crystal	symmetry	system	theory	remark	result	experiment
Ir-Cu-Al compound IrCu3Al3	R3m, no. 160	-	DFT-PBEsol	-	V/N 13.4 A^3/atom	-
copper zirconium antimonide (CuZr2Sb3)	P-4m2, no. 115	-	DFT-PBEsol	-	V/N 21.4 A^3/atom	volume 22.51 Å³/atom (diffraction)
Re1 S6 Se2 Ta3	Imm2, no. 44	+1.5% (010) biaxial strain	r2SCAN+D3(BJ)	-	a-axis lattice constant 3.343 angstrom; length of lattice vector b 24.80 angstrom; length of lattice vector c 5.786 angstrom; theoretical density 7.475 g/cm³; mean nearest-neighbour distance 2.463 angstrom; distance from tantalum to the closest atom in its first coordination shell 2.454 angstrom	-
C8H26Al2N4	P-1	at 3 GPa	DFT (LDA)	-	conduction-band effective mass 1.24 mₑ	-
indium gallium yttrium nitride (In4GaYN6)	P3, no. 143	-	LAK	-	calculated VBM–CBM gap 1.23 eV	-
GaN	R3m	-	DFT-HSE06	-	calculated VBM–CBM gap 3.08 eV	GaN (2H, P63mc): band gap 3.39 eV (300 K)
Ge1 Mg2 O4	I4/mmm, no. 139	-	MS0	-	ΔEf -2.10 eV atom⁻¹	-
Ir-Co-Ni compound Ir12Co2Ni	I4/m, no. 87	+1.6% (001) biaxial strain	DFT-PBEsol	-	average DOS within approximately ±0.4 eV of the Fermi level 1.166 states/eV per atom; spin polarization near the Fermi level -2.04 %; highest spin moment of any atom 1.189 μ_B; E_strain 11.78 meV/atom; half-trace of the in-plane stress tensor (compression negative) 8.517 GPa	-
bismuth gallium oxide (BiGaO3)	R-3c, no. 167	-	DFT-r2SCAN	-	ΔEf -1.63 eV atom⁻¹	-
molybdenum niobium germanide (Mo2NbGe2)	P4/mbm, no. 127	-	DFT-r2SCAN	-	theoretical density 9.073 g/cm³; mean nearest-neighbour distance 2.611 angstrom; a-axis lattice constant 6.945 angstrom; length of lattice vector c 3.264 angstrom; Mo-site bond length averaged over the 6 nearest neighbours 2.611 angstrom	-
magnesium tantalum oxide (MgTa2O6)	C2/m, no. 12	-	DFT-PBEsol	-	median of the optical transition energies 8.227 eV	-
Hg4 Mg1 S2 Se3	R3m, no. 160	-2.25% (0001) biaxial strain	DFT-r2SCAN	-	E_strain 7.586 meV/atom; half-trace of the in-plane stress tensor (compression negative) -1.927 GPa	-
O1 Si1 Sr3	Imma, no. 74	-	DFT-PBEsol	-	V/N 24.8 A^3/atom	O1 Si1 Sr3 (Pnma): volume 25.54 Å³/atom (diffraction)
Se2 Si1	Ibam, no. 72	uniaxial strain ε = -1.5% along [100]	r2SCAN+rVV10	-	directionally averaged hole effective mass (harmonic mean) 1.470 mₑ	-
Co-Pt-Ni compound CoPtNi	P3m1, no. 156	-1.5% (11-20) biaxial strain	PET-OMat-S (machine-learned potential)	-	E_strain 7.198 meV/atom; half-trace of the in-plane stress tensor (compression negative) -6.079 GPa	-
strontium zinc oxide (Sr3ZnO4)	Amm2, no. 38	-	GW (G0W0 from r2SCAN)	-	calculated VBM–CBM gap 3.38 eV	-
zinc platinum oxide (Zn2PtO4)	Cmmm, no. 65	-	DFT-r2SCAN	doubtful	directionally averaged hole effective mass (harmonic mean) 1.019 mₑ	-
V-Ir compound VIr2	Cmcm, no. 63	-	DFT-HSE06	doubtful: it includes the strain energy of another functional's geometry	ΔEf -0.49 eV atom⁻¹	-
chalcopyrite CdSnP2	I-42d, no. 122	+2% biaxial strain parallel to (100), zero out-of-plane strain	B3PW91	-	calculated VBM–CBM gap 1.28 eV	unstrained CdSnP2 (I-42d): band gap 1.17 eV
F3 H6 O3 V1	R3m, no. 160	-	DFT-r2SCAN	-	total magnetic moment per atom 0.15 Bohr magnetons per atom	-
Be7 Mg1 S5 Se3	P3m1, no. 156	-	DFT-HSE06	-	calculated VBM–CBM gap 3.41 eV	-
lithium silver chromium oxide (LiAgCrO4)	I-4, no. 82	uniaxial strain ε = +3.6% along [001]	PET-OMAD-S (machine-learned potential)	-	V/N 14.3 A^3/atom	-
barium aluminum tin oxide (BaAl2SnO6)	R-3, no. 148	-	DD-r2SCANH	-	calculated direct band gap 7.198 eV	-
C2 N1 Y6	C2/m, no. 12	-	DFT-r2SCAN	-	V/N 22.3 A^3/atom	-